compound  space group  system  theory  volume per atom [A^3/atom]  experimental value
Sc2NiAl4Ge2  #139  -  PBEsol  16.7  -
Cs3CrO8  #121  -  LDA+U  16.5  -
NaHg2GaS4  I-42m  -  BLYP  27.0  -
Co3Cu3Sn2  #47  ε_[010] = +2%, uniaxial  MACE-MPA-0 (machine-learned potential)  13.6  -
CoRh3Bi4P4  #1  (100) in-plane biaxial strain of -2%  PBEsol  18.3  -
CSe2  #136  1.5 GPa  optB88-vdW  26.3  -
CSi5  C222  +4.5% biaxial strain in the (010) plane  Tersoff (force field)  16.7  -
Ti2HfVN4  #160  (0001) in-plane biaxial strain of +1.5%  MACE-MPA-0 (machine-learned potential)  10.1  -
ordered In0.25Ga0.25Al0.5P0.5Sb0.25As0.25  #8  (010) in-plane biaxial strain of -1%  r2SCAN  24.0  -
ordered Cs0.5Rb0.5MgSb0.75As0.25  #107  -  HISS  34.1  -
VAu2  Cmcm  -  PBEsol  16.2  volume 15.93 Å³/atom (diffraction)
Cs2AgBiBr6 double perovskite  -  (001) in-plane biaxial strain of -1.2%  LDA  33.0  -
Y6ScInN8  P2/m  -0.5% biaxial strain in the (100) plane  r2SCAN  13.9  -
Pd5Bi  #67  ε_[100] = +0.75%, uniaxial  r2SCAN  16.4  -
HfPd9Ga2  #123  -  r2SCAN  15.1  -
C8H16N2O8S2  #2  ε_[001] = -1.5%, uniaxial  HSE06+D3  9.0  unstrained C8H16N2O8S2 (P-1): volume 9.32 Å³/atom (295 K, diffraction)